Calculated properties

compound	space group	case	theory	remark	result	measured
GdNi9Ge4	#140	-	PBE+U	-	net magnetic moment μ 0.52 Bohr magnetons per atom	-
A-type Y2O3	-	at 10 gigapascals	PBE	without LO-TO splitting	highest optical phonon frequency at Γ 525 cm-1	Y2O3 (Ia-3) at ambient pressure: highest zone-centre phonon 592 cm⁻¹ (powder, Raman)
CaPbTi2O6	#25	-	PBE	-	volume per atom 13.6 Å³/atom	-
α-MgCl2	#166	at 4 gigapascals	BLYP+D3(BJ)	-	lowest optical-branch frequency at the BZ center (negative for an imaginary mode) 181.2 cm-1	-
ordered Mo0.5W0.5S0.5Se1.5	#156	-	HSE06	-	calculated bandgap 1.26 eV	-
HfZrPt6B	#99	-	vdW-DF-cx	doubtful: it includes the strain energy of another functional's geometry	ΔE_f -0.89 eV per atom	-
Al3PAs2	Imm2	-1.5% uniaxial strain along [010]	GFN1-xTB (tight binding)	-	volume per atom 21.4 Å³/atom	-
FePTe3	-	2D slab, uniaxial strain of +2% in the sheet plane, transverse to the shortest primitive vector	WC	-	DOS near E_F (about ±0.2 eV) 0.755 states/eV per atom; strain-induced change in total energy 2.229 meV atom⁻¹; 2D uniaxial stress σ (positive in tension) 0.939 N/m	-
Mg3Ti2O7	#36	biaxial ε_∥ = +1.2%, (001) plane	PET-MAD-S 1.6 (machine-learned potential)	-	volume per atom 10.2 Å³/atom	-
rock salt ZrS	-	-	LDA	doubtful: it includes the strain energy of another functional's geometry	ΔE_f -1.66 eV per atom	-
CuH2N	#82	at 2 gigapascals	r2SCAN	-	orientationally averaged effective hole mass (harmonic average) 2.638 mₑ	-
rock-salt RbH	Fm-3m	-	GW (G0W0 from PBE)	-	calculated direct gap E_g,dir 5.216 eV	optical gap 4.91 eV (at an unstated temperature, by optical transmission)
Li6CdO4	#137	-	MACE-MPA-0 (machine-learned potential)	-	polycrystalline shear modulus in the Voigt-Reuss-Hill approximation 42.02 GPa; Young's modulus (Voigt–Reuss–Hill average) 107.5 GPa; elastic stiffness c11 132.9 GPa; elastic stiffness c12 73.39 GPa; elastic stiffness c13 38.89 GPa; elastic stiffness c33 160.2 GPa	-
CoNi3Si8	#221	biaxial ε_∥ = +1.5%, (001) plane	PBEsol	-	mass density 4.898 g/cm3; average nearest-neighbor distance ⟨d_NN⟩ 2.319 Å; smallest first-neighbour distance of nickel 2.336 Å; longest Ni bond length in the first coordination shell 2.339 Å; strain along the (001) plane normal -1.537 %	-
ordered W0.25Mo0.75S0.25Se1.75	-	2D slab, strained -1% along both in-plane axes	GFN1-xTB (tight binding)	-	orientationally averaged effective hole mass (harmonic average) 1.076 mₑ; strain-induced change in total energy 2.079 meV atom⁻¹; average in-plane stress σ_2D (+ tensile, − compressive) -1.063 N/m	-
TaMoSe4	-	2D slab, uniaxial strain of +1.5% in the sheet plane, transverse to the shortest primitive vector	PET-MAD-S 1.6 (machine-learned potential)	without LO-TO splitting	highest optical phonon frequency at Γ 314 cm-1	-
SbNb2AsO10	#6	biaxial ε_∥ = +3.6%, (001) plane	r2SCAN	-	average of the two in-plane principal stresses (tension taken as positive) 10.48 GPa	-
cubic double perovskite Ba2CaMoO6	-	biaxial ε_∥ = -1.5%, (001) plane	PBE	-	electron effective mass 0.87 mₑ	-
cubic BaTiO3	Pm-3m	+1% uniaxial strain along [110]	PET-OMAD-S (machine-learned potential)	-	strain-induced change in total energy 1.081 meV atom⁻¹; σ (uniaxial, tension positive) 2.732 GPa	-
PbHgSSe	P3m1	-	HSE06	-	calculated direct gap E_g,dir 1.319 eV	-
Hf3ZrCN3	#160	-	LDA	-	volume per atom 11.5 Å³/atom	-
NbNBr	#65	-	PBE	-	calculated bandgap 0.00 eV	-
AlMoN2	#164	-	LDA	-	DOS near E_F (about ±0.2 eV) 0.275 states/eV per atom; average v_F 6.607 10⁵ m/s	-
AuCuAl4	#66	-	MACE-MPA-0 (machine-learned potential)	-	volume per atom 16.3 Å³/atom	-